PET-OMat-S (machine-learned potential) run on PbGe11Si2 (space group R3m) (remark: without LO-TO splitting) finished: highest zone-center phonon = 378 cm-1
HSE run on TiNiPt2AlGa (space group Pmm2), Pmm2 order with 0% unlike pairs finished: calculated band gap = 0.00 eV
MVS run on NbKS2 (space group P-6m2) (remark: doubtful) finished: electron effective mass = 0.50 m_e
r²SCAN run on Zn4NiLu (space group F-43m) finished: formation energy = -0.20 eV/atom
r²SCAN run on Pd5Pt2Fe3 (space group P4/mmm) finished: spin polarisation near the Fermi level = -48.00 %, largest spin moment on one atom = 3.270 μB
LDA run on CsRbO8BrCl (space group R3m) finished: formation energy = -0.79 eV/atom
GGA-PBEsol run on WV2Ti (space group Immm) finished: transverse speed of sound in a polycrystal = 2.677 km/s, elastic Debye temperature = 367.5 K
r²SCAN run on Au2Rb2SeS5 (space group C2) finished: electron effective mass = 0.64 m_e
r²SCAN run on Cd2Li2KRbTe4 (space group C222) finished: shear modulus (Hill average) = 9.11 GPa, Young's modulus (Hill average) = 23.74 GPa, Poisson's ratio (Hill average) = 0.303, longitudinal speed of sound in a polycrystal = 2.674 km/s, transverse speed of sound in a polycrystal = 1.421 km/s
GGA-PBEsol run on VNi2AuS4 (space group P-42m), fixed AgNi2VS4 cell finished: density of states within about 0.2 eV of the Fermi level = 0.856 states/eV per atom, spin polarisation near the Fermi level = -32.32 %, largest spin moment on one atom = 0.420 μB
PBEsol+SOC run on TaMn2P2 (space group I4/mmm) finished: density of states within about 0.2 eV of the Fermi level = 0.929 states/eV per atom
LDA run on IrSr2O4 (space group P4/mmm), (100) in-plane biaxial strain of -3% (remark: doubtful: a missing or small moment may come from starting with too little spin, or none) finished: largest spin moment on one atom = 0.001 μB [experiment: unstrained IrSr2O4 (tetragonal layered perovskite, I41/acd): ordered moment 0.208 μB (single crystal, for Ir, 4 K, single-crystal neutron diffraction)]
r2SCAN+rVV10 run on Pt2SnHfS8 (space group P2/m) (remark: doubtful) finished: hole mass (harmonic mean over directions) = 0.912 m_e
BEEF-vdW run on AlRh7 (space group Fm-3m), (001) in-plane biaxial strain of -2.25% finished: density of states within about 0.2 eV of the Fermi level = 1.072 states/eV per atom, energy relative to the unstrained cell = 17.36 meV/atom, mean in-plane stress, positive in tension = -8.771 GPa
HSE run on TaYN2O (space group Fmmm), fixed LaTaN2O cell finished: calculated band gap = 1.86 eV [experiment: unstrained TaYN2O (alloy, Pnma): band gap 2.1 eV (diffuse reflectance)]
GGA-PBEsol run on MnY2S4 (space group Cmc21), FM state finished: volume = 20.5 Å³/atom